Simulation summary

formula  symmetry  system  theory  result  expt.
AgNiO3  No. 148  double counting: following, bands: r2scan, kelvin: 600  r2SCAN+DMFT at 600 K  magnetic ions' share of the states at the poorer edge of the gap by DMFT, taken as 0 if there is no gap or a wide band sets it 0.00 %  -
MgHfVN3  No. 11  -  r2SCAN meta-GGA  volume 10.3 Å³/atom  -
Na3Mg3Zr7NbN14  R3  -  DFT (PBEsol)  density 5.46 g/cm³; energy above competing phases 51 meV/atom  -
ZnHfN  No. 1  -  r2SCAN meta-GGA  magnetic moment 0.00 μB/atom  -
CoAl2  No. 14  -  r2SCAN meta-GGA  density 4.95 g/cm³; energy above competing phases 135 meV/atom; cohesive energy 4.27 eV/atom; states at Fermi level 0.34 per eV per atom  -
Cu11O8(AsO4)2  P-1  -  HSE06 hybrid DFT  calculated least direct gap 2.22 eV  -
VRu2B  P-1  -  r2SCAN meta-GGA  magnetic moment 0.00 μB/atom  -
Mn3FeS4  No. 31  -  r2SCAN meta-GGA  calculated least direct gap 0.68 eV  -
Zr2WO7  No. 5  -  r2SCAN+rVV10  calculated band gap 3.00 eV  -
ZnCo2S4  Fd-3m  -  r2SCAN meta-GGA  magnetic moment 0.00 μB/atom  -
double perovskite Ba2MgMoO6  -  -  AFQMC on cohesion (against r2SCAN)  correction by AFQMC to the cohesive energy -0.02 eV per atom  -
tetragonal pentamolybdenum trisilicide(110) surface  No. 140  -  r2SCAN meta-GGA  surface energy 2.47 J/m2  -
Ba2OTe  No. 129  -  HSE06 hybrid DFT  calculated band gap 2.61 eV  optical gap = 2.93 eV (for light polarised perpendicular to c, at an unstated temperature, by optical absorption, on a thin flake of a single crystal)
Cu2ScTiS4  P3m1  -  r2SCAN meta-GGA  formation energy -1.27 eV/atom  -
Ba8Mn8O21  No. 5  -  r2SCAN meta-GGA  formation energy -2.56 eV/atom  -
Sc3NbO  No. 221  -  r2SCAN meta-GGA  largest atomic moment 0.60 μB; magnetisation 0.14 T; size of the spin polarisation at Fermi level 45 %; lead of parallel spins over the best other order 25 meV per magnetic atom  -